When GaAlN<sub>2</sub> [P3m1] is calculated with PBE+D3(BJ), the CBM effective mass is 0.25 m0.
We ran GGA-PBEsol on MgZn2O3 [Cmc21] (-1.5% biaxial strain in the (001) plane) (remark: doubtful: the differences between the cells may be largely numerical noise or rounding) and found that its hole effective mass (harmonic mean over directions) is 0.770 m0.
We ran GGA-PBE on SiGeN2O [Cc] and found that its CBM effective mass is 0.43 m0.
When AgLiCl<sub>2</sub> [R-3m] (uniaxial ε_[0001] = +1%, ε<sub>⊥</sub> = 0) is calculated with PBE+D3, the minimum optical phonon frequency ω<sub>min</sub> at the Γ point (imaginary modes negative) is 64.91 cm⁻¹.
We ran r2SCAN+D3(BJ) on CaF<sub>2</sub> (calcium fluoride) [Fm-3m] and found that its atomic volume is 13.3 Å^3/atom. In the lab, it shows a volume of 13.59 Å³/atom (298 K, diffraction).
We ran r²SCAN on InBi (indium bismuthide) [Pm-3m] (remark: doubtful: it includes the strain energy of another functional's geometry) and found that its total energy with respect to the P4/nmm structure is 113.8 meV atom⁻¹.
When Pb<sub>6</sub>HgZnSe<sub>8</sub> [P2/m] ((001) biaxial strain, ε = -1.2%) is calculated with GGA-PBE, the a-axis lattice constant is 7.520 Å, the lattice parameter b is 4.375 Å, the cell parameter along the c axis is 14.54 Å, the ρ is 7.662 g/cm3, the mean NN distance is 2.777 Å and the d<sub>min</sub>(Hg–first shell) is 2.547 Å.
When Sb<sub>2</sub>O<sub>3</sub> (antimony trioxide) [Fdd2] is calculated with PBE+D3(BJ), the incompressibility is 10 GPa. Experiment gives Sb2O3 (orthorhombic beta (valentinite), Pccn) a bulk modulus of 40 GPa (powder, 300 K, synchrotron XRD in diamond anvil cell).
When Ta4NbC5 [I4/mmm] (at 8 GPa) is calculated with TPSS, the density of states within about 0.2 eV of the Fermi energy is 0.313 states/eV per atom.
We ran GGA-PBEsol on Re4SeTe7 [P3m1] (remark: doubtful: it includes the strain energy of another functional's geometry) and found that its ΔE<sub>f</sub> is 0.23 eV per atom.
When ScP<sub>2</sub>S<sub>4</sub>I [P4/mmm] (pressurized to 1.5 GPa) is calculated with GGA-PBEsol, the density of states within about 0.2 eV of the Fermi energy is 0.277 states/eV per atom.
When Se (selenium) [Pbam] is calculated with PBE+D3(BJ), the incompressibility is 57 GPa. Experimentally, Se (phase not stated) has a bulk modulus of 9.1 GPa (measurement temperature between 1 and 300 K).
We ran PBE+U on Ba5Cr5O14 [C2/m] and found that its atomic volume is 14.7 Å^3/atom.
We ran GW (G0W0@LDA) on CaTiO3 [Pm-3m] (on the lattice of PbTiO3) and found that its calculated band gap E<sub>g</sub> is 3.37 eV. As measured, unstrained CaTiO3 (orthorhombic perovskite, Pnma) has a band gap of 3.5 eV.
We ran HSEsol on TiSn<sub>2</sub>S<sub>5</sub>Se [P3m1] (+2.25% [0001] uniaxial strain) (remark: doubtful: the step to a band edge, which was taken from another method's bands, may not hold here) and found that its calculated band gap E<sub>g</sub> is 0.63 eV.
When Bi2RuFeO6 [R3] (-2.4% biaxial strain in the (0001) plane) is calculated with GGA-PBEsol, the a-axis lattice constant is 5.483 Å, the cell parameter along the c axis is 13.92 Å, the ρ is 9.219 g/cm3, the mean NN distance is 2.052 Å, the d<sub>min</sub>(Bi–first shell) is 2.326 Å and the maximum distance from Bi to its first-shell neighbors is 2.400 Å.
When HfZrSiGeO<sub>8</sub> [I-4m2] ((001) biaxial strain, ε = +3.6%) is calculated with HSE06@PBE, the calculated E<sub>g</sub>^dir is 6.384 eV.
When K<sub>4</sub>Na<sub>4</sub>SiGe<sub>3</sub>As<sub>8</sub> [C2] ((001) biaxial strain, ε = -2.4%) is calculated with GGA-PBE, the maximum distance from As to its first-shell neighbors is 2.499 Å and the (001) out-of-plane strain is 2.548 %.
We ran r²SCAN on Sn<sub>2</sub>GeSi [P-4m2] (remark: without LO-TO splitting) and found that its maximum zone-center phonon frequency (no LO-TO splitting) is 341 cm⁻¹.
We ran SevenNet-0 (machine-learned potential) on Ag<sub>2</sub>TaSbO<sub>6</sub> [R-3] and found that its atomic volume is 12.4 Å^3/atom.
When cubic titanium dioxide [Fm-3m] is calculated with rigid-ion Morse (force field) (remark: without LO-TO splitting), the maximum zone-center phonon frequency (no LO-TO splitting) is 678 cm⁻¹. When TiO2 (rutile, P42/mnm) is measured, the highest zone-centre phonon is 826 cm⁻¹ (Raman-active B2g mode).
When Li<sub>12</sub>Bi<sub>4</sub>SO<sub>11</sub> [Amm2] is calculated with GGA-PBEsol, the ρ is 5.368 g/cm3, the mean NN distance is 1.941 Å, the a-axis lattice constant is 3.279 Å, the lattice parameter b is 14.49 Å, the cell parameter along the c axis is 14.68 Å and the mean bond length between the Bi site and its 4 nearest neighbours is 2.298 Å.
We ran MACE-MPA-0 (machine-learned potential) on Li<sub>4</sub>TaBiV<sub>2</sub>O<sub>12</sub> [R3] ((0001) biaxial strain, ε = +1.6%) and found that its E(ε) − E(0) is 3.218 meV atom⁻¹ and its mean in-plane normal stress in the tension-positive convention is 2.963 GPa.
We ran HSEsol on ZrSiC<sub>2</sub> [P3m1] and found that its calculated E<sub>g</sub>^dir is 1.211 eV.